First-principles data

Q: What does DFT (PBE) give for Br3 In1 Mn1 (space group R3m, rhombohedral) (remark: not the ground state)?
A: The max. atomic spin moment ms is 4.210 Bohr magnetons.

Q: What does PBE+rVV10L give for Hf1 O8 Zr3 (space group P4/mmm, tetragonal) (at 3 GPa)?
A: The computed electronic band gap is 3.4 eV.

Q: What does DFT (PBEsol) give for titania (space group P3₂21, trigonal)?
A: The mean atomic volume is 20 A^3/atom.
In experiments on TiO2 (P42/mnm), the volume is 10.41 Å³/atom (diffraction).

Task: estimate the DFT (PBEsol) result for CoPt2Ni (space group Cmmm) (+1% biaxial strain in the (010) plane).
Answer: total magnetic moment per atom 0.9 μB per atom